Calculations on the Ta-Mo-Co-Al compound TaMoCo$_3$Al$_3$ (Pmm2) with HSE06 yield a ΔH$_f$ of -0.3 eV/atom.
With LDA, we obtain for La$_2$Te$_2$HF (P$\bar{6}$m2) a lowest q = 0 optical phonon frequency ν$_{opt}$ (minus sign if imaginary) of 86.25 cm^-1.
With HISS, we obtain for the V-Ni-Al compound VNi$_2$Al (P4/mmm) (-2% (001) biaxial strain) a volume per atom of 11 Å3/atom.
Calculations on the iron indium sulfide Fe$_2$InS$_2$ (I4/mmm) with SCAN yield a near-Fermi-level density of states (DOS, window half-width ≈ 0.2 eV) of 0.327 states/eV per atom.
With PBEsol, we obtain for the Pt-Ni compound Pt$_7$Ni (Fm$\bar{3}$m) a unit cell dimension a of 7.753 angstrom, a ρ of 20.30 g/cm³, an avg. NN distance r$_{NN}$ of 2.741 angstrom, a shortest Pt nearest-neighbour distance of 2.741 angstrom and a longest Pt bond length in the first coordination shell of 2.741 angstrom.
With PBEsol, we obtain for ordered In$_{0.5}$Ga$_{0.5}$Se (P4$_2$/m) a conduction-band effective mass of 0.28 m0.
With HSE06, we obtain for RuAl3 (P63/mmc) a near-Fermi-level density of states (DOS, window half-width ≈ 0.2 eV) of 0.205 states/eV per atom.
With LDA, we obtain for CdCoAl4O8 (F-43m) a maximum local spin moment of 2.357 μB.
Calculations on the gadolinium copper aluminum germanide GdCuAl$_4$Ge$_2$ (R$\bar{3}$m) with r2SCAN yield a near-Fermi-level density of states (DOS, window half-width ≈ 0.2 eV) of 0.159 states/eV per atom, a spin polarization around the Fermi energy of 6.31 % and a maximum local spin moment of 7.108 μB.
Calculations on an ultrathin sheet of Sb$_2$SeS$_2$ (biaxial strain ε$_∥$ = -1.5%) with r2SCAN yield a hole effective mass m$_h$* harmonically averaged over directions of 0.737 m0, a strain energy of 2.315 meV atom⁻¹ and an average in-plane stress σ$_{2D}$ (+ tensile, − compressive) of -0.538 N/m.
Calculations on the lead mercury selenide PbHgSe$_2$ (Amm2) (at a pressure of 1 GPa) with HSE06 yield a calculated bandgap of 0.0 eV.
With r2SCAN, we obtain for Ba2SrRuO6 (Fm-3m) a K$_0$ of 114 GPa.
With PBEsol, we obtain for the Sc-Ir compound Sc$_4$Ir$_3$ (R$\bar{3}$m) (uniaxially strained by -1% along [11$\bar{2}$0]) a calculated bandgap of 0.0 eV.
Calculations on TiNbSn2As2 (P4mm) (+1.5% biaxial strain in the (001) plane) with HSE06 yield a volume per atom of 20 Å3/atom.
With PBEsol, we obtain for the Pt-Cu-In compound PtCu$_5$In$_4$ (P3m1) (lattice fixed to that of PtCu$_5$Al$_4$) a near-Fermi-level density of states (DOS, window half-width ≈ 0.2 eV) of 0.317 states/eV per atom.
Calculations on InGaB$_2$As$_4$ (Cm) (at a pressure of 5 GPa) with r2SCAN yield a volume per atom of 18 Å3/atom.
Calculations on SbB2NAs2 (Imm2) with vdW-DF-C09 yield a near-Fermi-level density of states (DOS, window half-width ≈ 0.2 eV) of 0.234 states/eV per atom.
With PBEsol, we obtain for Mg4Hg4TeSSe6 (Cm) a ΔH$_f$ of -0.7 eV/atom.
Calculations on the rhenium molybdenum sulfide ReMo$_3$S$_8$ (Imm2) with rVV10 yield a volume per atom of 18 Å3/atom.
With rVV10, we obtain for beta-InSe (uniaxially strained by +2% along [0001]) (remark: doubtful: the gap is so narrow that the bands may be crossed or inverted) a calculated lowest direct band-gap energy E$_{dir}$ of 0.107 eV. Experimentally, unstrained InSe (P63/mmc) has a band gap of 1.34 eV (single crystal, 17 K, optical absorption edge).
Calculations on Tl5AgO2Te (P4/mmm) with LDA (remark: doubtful: it includes the strain energy of another functional's geometry) yield a ΔH$_f$ of -0.2 eV/atom.
With SCAN, we obtain for the cesium lead zinc sulfide Cs$_2$PbZn$_2$S$_4$ (C2/m) ((001)-plane biaxial strain: +1.6%, cell clamped out of plane) a conduction-band effective mass of 0.51 m0.
With PET-OMAD-S (machine-learned potential), we obtain for SnPbGe$_4$Si$_{10}$ (Amm2) (-0.75% (010) biaxial strain) a volume per atom of 22 Å3/atom.
Calculations on GePb5C5Sn (Pmm2) with r²SCAN+rVV10 (remark: doubtful) yield an index of refraction at 589 nm of 3.308.